RbAlBP2O8(OH) (P21/c): theory against experiment

### Volume
| source | value | notes |
|---|---|---|
| r2SCAN meta-GGA | 11.9 Å³/atom | calculated |
| expt. | 11.83 Å³/atom | 295 K, diffraction |